Computed values

MgHg₂Te₂S in Cmc2₁; r2SCAN+rVV10; theoretical E_gap 0.78 eV
CuTaO₃ in C2/m; r2SCAN0; theoretical E_gap 3.93 eV; vs experiment: CuTaO3 (R-3c): band gap = 2.23 eV (powder, diffuse reflectance)